DFT results

| compound | symmetry | system | method | remark | result | observed |
|---|---|---|---|---|---|---|
| CoFe2Ge | P4/mmm | (100) plane strained biaxially by +0.5% | PBEsol+DMFT | - | largest lasting magnetic moment of any d shell in the paramagnetic regime 2.010 μ_B; maximum equal-time d-shell moment 2.430 μ_B | - |
| InGaTe3 | Cmc21 | +4.5% uniaxial strain along [100] | HSE06+D3(BJ) | - | theoretical minimum direct band gap 0.994 eV; ΔE vs. the undeformed cell 10.52 meV/atom; tension-positive uniaxial stress 2.355 GPa | - |
| GaAg2BSSe3 | P1 | (001) plane strained biaxially by +2% | DFT (r2SCAN) | - | a 5.844 Å; lattice constant b 6.026 Å; unit-cell parameter c 6.380 Å; crystal density 5.536 g/cm^3; mean NN distance 2.196 Å; shortest bond length from Ag to its first coordination sphere 2.502 Å | - |
| Ti2RuSi2 | P4/mbm | - | hybrid DFT (HSE06) | - | average DOS within approximately ±0.2 eV of the Fermi level 0.375 states/eV per atom | - |
| calcium ferrite-type In2SrO4 | - | -3% (010) biaxial strain, out-of-plane dimension fixed | DFT (r2SCAN) | - | mean NN distance 2.179 Å; shortest bond length from In to its first coordination sphere 2.098 Å; maximum first-shell In–neighbour separation r_max 2.231 Å | - |
| NaBr3 | P-1 | - | DFT-PBEsol | doubtful: it relaxed to a cell whose proportions differ from the given one's by over 8% | mh* (harmonic average over directions) 0.297 m0; G_VRH 4.64 GPa; Young's modulus E in the Hill approximation 11.76 GPa; Poisson's ratio from the Hill-averaged bulk and shear moduli 0.267; polycrystalline longitudinal sound velocity 2.101 km/s | - |
| PbIn2HgCl4 | C2/m | - | hybrid DFT (HSE06) | - | theoretical bandgap energy 2.0 eV | - |
| CdSiPBi | I212121 | - | MACE-MPA-0 (machine-learned potential) | doubtful: it relaxed to a cell whose proportions differ from the given one's by over 8% | G_VRH 10.64 GPa; Young's modulus E in the Hill approximation 29.66 GPa; Poisson's ratio from the Hill-averaged bulk and shear moduli 0.394; polycrystalline longitudinal sound velocity 3.240 km/s; S-wave velocity of the polycrystalline material 1.355 km/s; Debye temperature ΘD from the average sound velocity 151.6 K | - |
| Al3Co4Ti | I4/mmm | - | DFT-PBEsol | - | compression modulus 193 GPa | - |
| SnKSb | R3m | - | mBEEF | - | theoretical bandgap energy 0.6 eV | SnKSb (P63mc): band gap = 0.54 eV (powder, diffuse reflectance) |
| Ti6Si2As | P-62m | - | DFT (r2SCAN) | - | formation energy per atom -0.8 eV/atom | - |
| Zn7Se3Te4 | R3m | - | vdW-DF-cx | - | theoretical minimum direct band gap 0.659 eV | - |